Computed values

LuSbAs [#5] by RPBE -> DOS within ~0.4 eV of EF 0.267 states/eV per atom
MnS [#194], at p = 5 GPa by LDA -> avg. Fermi velocity vF 2.720 10⁵ m/s, maximum local spin moment 3.827 μ_B; vs lab value: MnS (Fm-3m) at ambient pressure: ordered moment 4.54 μB (powder, for Mn, 4.2 K, neutron diffraction)
Pb2Si3CGe4 [#160] by GGA-PBEsol -> cell volume per atom 22 Å³/atom
GaAl2N3 [P3m1] by mBJ -> conduction-band effective mass 0.34 m₀
ordered GeS1.75Se0.25 [#156], (0001) biaxial strain, ε = +2% by HSE -> computed bandgap 0.7 eV
β′-CuZn by GGA-PBE -> formation energy -0.1 eV atom⁻¹; vs lab value: formation enthalpy -23.9 kJ/mol
calcite-type AlBO3, (0001) biaxial strain, ε = -3% by HSE06@PBE -> computed direct gap Eg,dir 8.148 eV
Al2B2N3P [#25] by rev-vdW-DF2 -> lattice constant a 3.004 angstrom, b-axis lattice constant 6.521 angstrom, lattice constant c 5.262 angstrom, calculated density 2.393 g/cc, nearest-neighbor distance averaged over all atoms 1.686 angstrom
ordered Mg0.6Zn0.4Se [#71] by rSCAN (remark: doubtful) -> conduction-band effective mass 0.25 m₀
MnPtTe2 [Pmma], +2% uniaxial strain along [100], other dimensions held by HSE -> computed bandgap 0.0 eV
BaTl2 [#191] by SCAN -> DOS within ~0.2 eV of EF 0.739 states/eV per atom, avg. Fermi velocity vF 5.831 10⁵ m/s
rock-salt LiH, (111) biaxial strain, ε = -2% by GW (G₀W₀@PBE) -> computed direct gap Eg,dir 4.798 eV
HfReS2Se2 [P-6m2], +2.4% biaxial strain in the (0001) plane, other dimensions held by LDA -> DOS within ~0.2 eV of EF 0.418 states/eV per atom
ZnP4 [#92], uniaxial strain ∥ [100]: +1.2% by GGA-PBEsol -> harmonic average of the effective mass of holes over crystal directions 0.512 m₀, E(ε) − E(0) 0.680 meV per atom, uniaxial stress (+ tensile, − compressive) 1.097 GPa
wurtzite AlN [#186] by GGA-PBE -> conduction-band effective mass 0.30 m₀
half-Heusler TaFeSb by GW (G₀W₀@PBE) -> computed bandgap 0.6 eV; vs lab value: band gap 0.53 eV (room-temperature FTIR reflectance)
TiCo [Pm-3m] by GGA-PBE (remark: not the ground state) -> DOS within ~0.2 eV of EF 0.863 states/eV per atom, avg. Fermi velocity vF 3.479 10⁵ m/s, DOS spin polarization near EF 47.19 %, maximum local spin moment 0.979 μ_B, energy relative to the P-6m2 phase -380.7 meV per atom
ordered Sn0.5Si0.5O2 [#31], ε_biax = +1.5% in the (100) plane, all other strains zero by GGA-PBEsol (remark: without LO-TO splitting) -> maximum zone-center phonon frequency (no LO-TO splitting) 820 cm-1
InVP2Br2 [#187] by SCAN -> DOS within ~0.2 eV of EF 0.537 states/eV per atom
delafossite ScAgO2 [R-3m] by GGA-PBEsol -> harmonic average of the effective mass of holes over crystal directions 0.627 m₀
Sr2NbWO6 [#83], at p = 8 GPa by LDA -> cell volume per atom 12 Å³/atom
LaPt3 [#221] by GGA-PBEsol -> calculated density 16.63 g/cc, nearest-neighbor distance averaged over all atoms 2.946 angstrom, lattice constant a 4.166 angstrom, average nearest-neighbor distance at the 12-coordinate La site 2.946 angstrom; vs lab value: a = 4.074 Å (diffraction)
w-BN [P63mc], +3% biaxial strain in the (0001) plane by r²SCAN -> E(ε) − E(0) 33.86 meV per atom, mean biaxial stress (tension positive) 28.71 GPa
SnSTe [#216] by GGA-PBEsol -> calculated density 5.514 g/cc, nearest-neighbor distance averaged over all atoms 2.713 angstrom, lattice constant a 11.03 angstrom, average nearest-neighbor distance at the 3-coordinate Sn site 2.588 angstrom
ordered GeS0.5Se0.5 [#31], (010) biaxial strain, ε = -0.5% by PBE0@PBE -> computed bandgap 1.8 eV; vs lab value: unstrained GeS0.5Se0.5 (alloy, Pnma): band gap 1.38 eV (polarised absorption and photoreflectance)
PtAg [#221] by GGA-PBE (remark: doubtful) -> DOS within ~0.2 eV of EF 0.843 states/eV per atom
PdCoGeSi [#99] by AM05 (remark: doubtful: it includes the strain energy of another functional's geometry) -> formation energy -0.4 eV atom⁻¹
HfNbN2 [#12], uniaxial strain ∥ [100]: +1.2% by GGA-PBE -> DOS within ~0.2 eV of EF 0.345 states/eV per atom, E(ε) − E(0) 1.910 meV per atom, uniaxial stress (+ tensile, − compressive) 4.473 GPa
TaMo3S8, ultrathin sheet by r2SCAN+rVV10 -> work function φ 6.0 eV
Cu2InAlO4 [P-3m1], +3.6% uniaxial strain along [1-100] by r²SCAN -> E(ε) − E(0) 6.998 meV per atom, uniaxial stress (+ tensile, − compressive) 5.130 GPa
ordered W0.75Mo0.25SSe [#8], (100) biaxial strain, ε = -0.8% by LAK -> computed direct gap Eg,dir 1.497 eV
Sr2ZrTiO6 [Amm2] by GGA-PBEsol -> conduction-band effective mass 2.71 m₀